With DFT-HSE06, we obtain for orthorhombic GeS a calculated lowest direct band-gap energy E_dir of 1.825 eV. Experiment gives it a smallest direct gap of 1.59 eV (single crystal, 295 K, photoreflectance).
Calculations on BaS₂ [C2/c, monoclinic] (+3% biaxial strain in (001), no Poisson relaxation) with DFT-PBEsol yield a wavenumber of the lowest-lying optical phonon at the Brillouin zone centre (negative if imaginary) of 64.80 cm⁻¹, an average high-frequency dielectric constant of 5.100 and a long-wavelength index of refraction (isotropic average) of 2.258.